Formula; Symmetry; Case; Theory; Mean atomic volume [Å^3/atom]; observed
Fe2PtAl3; P4/mmm; +2% uniaxial strain along [100]; PET-OMat-S (machine-learned potential); 12.7; -
monoclinic C5H10N2S2; C2/c; -; HSE06+D3; 9.1; volume = 9.10 Å³/atom (120 K, diffraction)
tetragonal Cu8W; I4/mmm; -; r2SCAN meta-GGA; 12.1; -
Ta4N5; I4/m; -4.5% uniaxial strain along [100]; r2SCAN meta-GGA; 10.9; -
orthorhombic TaAl2C2; Immm; at 3 gigapascals; PET-OMAD-S (machine-learned potential); 11.6; -
hexagonal GaTi3C2; P63/mmc; -; PET-OMAD-S (machine-learned potential); 12.2; -
trigonal Al4Ga3InN8; P3m1; uniaxially strained by +0.75% along [0001]; PET-MAD-S 1.6 (machine-learned potential); 11.4; -
C6H10Cl4N4Pt; P-1; at 1 GPa; HSE06+D3; 11.9; C6H10Cl4N4Pt (P-1) at ambient pressure: volume = 12.77 Å³/atom (293 K, diffraction)
orthorhombic Zn2PN3; Cmce; -; PET-OMAD-S (machine-learned potential); 10.0; -
orthorhombic GaIn5As4Sb2; Pmm2; -; r2SCAN meta-GGA; 29.6; -
HfZrSe10; Amm2; -2.4% biaxial strain in the (001) plane; HSE06+D3(BJ); 23.5; -
hexagonal InHf4C2Sb; P-6m2; at 7.5 gigapascals; r²SCAN-L; 16.7; -
chalcopyrite silver indium sulfide; -; -; CHGNet 0.3.0 (machine-learned potential); 25.3; volume = 24.16 Å³/atom (diffraction)
epsilon-iron; -; parallel spin configuration; DFT (PBEsol); 9.8; Fe (Im-3m): volume = 11.73 Å³/atom (diffraction)
Pt2Al3; P63/mmc; at 6 GPa; DFT (PBEsol); 16.3; -
Fe3Ag5CoNi; Pm; -; DFT (PBEsol); 14.0; -